First-principles data

HSE gives Zr4NiGa (1 0 0) in I422 (d_slab = 13.3 Å) a computed bandgap of 0.00 eV. HSE predicts that a (100)-cut slab of Ba3Al2Sn2 (thickness of about 11 Å, with substitution of the outermost Al by In) has a computed bandgap of 0.00 eV. HSEsol gives the (110) surface of Mg2ScZn in P4mm (17.8 Å film) a computed bandgap of 0.00 eV. OFR2 gives WPt3Cu2 in P4/mmm a computed bandgap of 0.00 eV. rev-vdW-DF2 predicts that titanium monosulfide (1 0 0) in I41md (d_slab = 11.2 Å) (remark: doubtful: the gap is so narrow that the bands may be crossed or inverted) has a computed bandgap of 0.10 eV. r²SCAN predicts that cadmium selenate in Pmn21 has a computed bandgap of 2.83 eV. r²SCAN predicts that pyrite palladium pernitride (0 0 1) (d_slab = 12.1 Å) has a computed bandgap of 0.00 eV. HSE gives Ta2Pd4Au3 (0 0 1) in C2/m (d_slab = 16.3 Å) a computed bandgap of 0.00 eV. r²SCAN predicts that V5Mn6Si in Cmmm (remark: doubtful) has a computed bandgap of 0.00 eV. HSE12s predicts that the (0001) surface of Ti3W4 in R-3m (12.7 Å film) has a computed bandgap of 0.00 eV. HSE predicts that InPd4Sb3 (0 1 0) in Imm2 (d_slab = 16.8 Å) has a computed bandgap of 0.00 eV. HSE predicts that Cd2Al8As7PS2 in Pm has a computed bandgap of 2.25 eV. r²SCAN gives Ta4MnSi in P4/mcc a computed bandgap of 0.00 eV. GLLB-SC predicts that YFBr2 in Immm has a computed bandgap of 6.73 eV. evGW@r2SCAN predicts that Ba3Si2GeO9 in R-3m has a computed bandgap of 6.20 eV. HSE predicts that ordered Sn0.25Si0.5Ge0.25Se2 in C2 has a computed bandgap of 2.63 eV. r2SCAN+rVV10 gives the (11-20) surface of CsFeGaF6 in P312 (10.8 Å film) a computed bandgap of 1.20 eV. LDA predicts that the (0001) surface of Mn3Ni in P63/mmc (7.8 Å film) has a computed bandgap of 0.00 eV. r²SCAN gives barium metavanadate in P21/c a computed bandgap of 2.53 eV. HSE gives baddeleyite-type TaNO (1 0 0) (d_slab = 9.8 Å) a computed bandgap of 2.73 eV. Experimentally, bulk TaNO (P21/c) has an optical gap of 2.4 eV (at an unstated temperature, by diffuse reflectance). HSEsol predicts that Mg2ZnO3 in Cmc21 has a computed bandgap of 4.15 eV. HSE predicts that Au3Bi5Sb in P31m has a computed bandgap of 0.00 eV. HSE predicts that Ca5Pd4Ag (1 1 0) in P4/mmm (d_slab = 5.0 Å) has a computed bandgap of 0.00 eV. HSE gives TaMoSi2C4 in P3m1 a computed bandgap of 0.00 eV. HSEsol gives the (110) surface of Ta2Pd3 in I4/mmm (4.0 Å film) a computed bandgap of 0.00 eV. HSEsol gives mercury selenide in Pmmn a computed bandgap of 0.30 eV. As measured, HgSe (F-43m) has a band gap of 0.0 eV (zero-gap material). HSE06+D3(BJ) predicts that HfZrTiSnS8 in P2/m has a computed bandgap of 0.77 eV. GGA-PBEsol predicts that Pt2NiZn in I4/mmm has a computed bandgap of 0.00 eV. HSE gives BaNi2Ga2 in I4/mmm a computed bandgap of 0.00 eV. GGA-PBEsol gives WMo2Ge6 (0 1 0) in Immm (d_slab = 4.1 Å) a computed bandgap of 0.00 eV. optPBE-vdW gives CsK2Cl3 in Immm a computed bandgap of 4.82 eV. r²SCAN gives Fe6Ge2P in P-62m a computed bandgap of 0.00 eV.